Compound, Symmetry, Case, Functional, Remark, Result, lab value
Ba₂La₃N₃O₃Sr, Cm, -, SOGGA11, -, mean electron mass 0.79 electron masses, -
tantalum titanium carbide (Ta₂TiC₃), I4/mmm, -, PET-OMAD-S (machine-learned potential), -, bulk modulus 291 GPa, -
strontium ruthenium nitride (Sr₂RuN₂), I4/mmm, -, PET-MAD-S 1.6 (machine-learned potential), -, shear modulus (Hill average) 27.17 GPa; Young's modulus (Hill average) 71.76 GPa; elastic constant C11 73.77 GPa; elastic constant C12 58.69 GPa; elastic constant C13 46.63 GPa; elastic constant C33 176.9 GPa, -
GeO₄Pb₃, I4mm, -, HSE06, -, calculated band gap 2.07 eV, -
lithium oxide (LiO), C2/m, -2.4% uniaxial strain along [010], SCAN, -, calculated band gap 3.12 eV, "unstrained LiO (P63/mmc): optical gap 3.0 eV (powder, 295 K, UV/Vis diffuse reflectance)"
magnesium cadmium zinc sulfide (Mg₂CdZnS₄), P4̄2m, -, LDA, -, longitudinal speed of sound in a polycrystal 5.326 km/s; transverse speed of sound in a polycrystal 2.518 km/s; elastic Debye temperature 303.6 K, -
TiMoPtCu, Pmmm, -, SCAN+rVV10, -, energy of formation -0.43 eV per atom, -
Au-Ag-In compound AuAg₄In₃, P6̄m2, -, AM05, doubtful, density of states within about 0.2 eV of the Fermi level 0.351 states/eV per atom, -
AlHf₂N MAX phase, -, -, PBEsol, -, volume 15.4 Å³ per atom, -
Pd-Ni-Ag-Sn compound PdNi₂AgSn₂, Cmmm, -, r²SCAN+SOC, -, volume 17.8 Å³ per atom, -
CdSSe₂Zn₂, Imm2, -, PBEsol, -, lowest optical phonon at the zone centre (negative if imaginary) 49.78 cm⁻¹; mean lattice thermal conductivity at 300 K 9.215 W/(m K); mean lattice thermal conductivity at 300 K with a single isotope of each element 9.505 W/(m K), -
Al3GaC2O2, Fmm2, "+1.6% uniaxial strain along [010], other dimensions held", r2SCAN, -, static permittivity 12.7, -
Br₂Hg₃Sb₂, P1̄, -, HSE06+D3(BJ), -, volume 32.4 Å³ per atom, -
zinc-blende MnTe, -, -, LDA, -, calculated band gap 0.00 eV, "MnTe (zincblende, F-43m): band gap 3.2 eV (film, metastable, MBE-grown)"
Pt-Ni-Au compound Pt₃Ni₂Au, P4/mmm, -, vdW-DF-C09, -, net moment 0.30 μB per atom, -
zirconium selenide (ZrSe₃), P2₁/m, -, rVV10, -, lowest optical phonon at the zone centre (negative if imaginary) 41.58 cm⁻¹, -
rubidium sodium magnesium oxide (RbNaMgO₂), C2/c, "+3% biaxial strain in the (001) plane, other dimensions held", AM05, -, "energy relative to the unstrained cell 9.319 meV/atom; mean in-plane stress, positive in tension 2.810 GPa", -
Ti3SnC, Pm-3m, -, LAK, -, density of states within about 0.2 eV of the Fermi level 1.159 states/eV per atom, -
titanium nickel silicide (TiNi₂Si), P6₃/mmc, -, SCAN, -, energy of formation -0.75 eV per atom, -
Ag2HgGeSe4, I-42m, -, optB88-vdW, -, density of states within about 0.2 eV of the Fermi level 0.166 states/eV per atom, -
Mn-Co-Ga compound Mn₂CoGa, F4̄3m, +3.6% biaxial strain in the (001) plane, r2SCAN, -, density 7.613 g/cm³; mean distance to the nearest neighbour 2.571 Å; shortest distance from Ga to its first shell of neighbours 2.571 Å; longest distance from Ga to its first shell of neighbours 2.571 Å; strain normal to the (001) plane -5.273 %, -
CaAuGe, P-6m2, -, HSE06, -, volume 21.4 Å³ per atom, CaAuGe (Pnma): volume 20.76 Å³/atom (diffraction)
CsBaCl3, P4/mbm, -, BEEF-vdW, -, energy of formation -2.51 eV per atom, -
InGaAl4P2As4, Cm, on the lattice of InGaAl4P2Sb4, PET-OMat-S (machine-learned potential), without LO-TO splitting, top optical phonon 333 cm⁻¹, -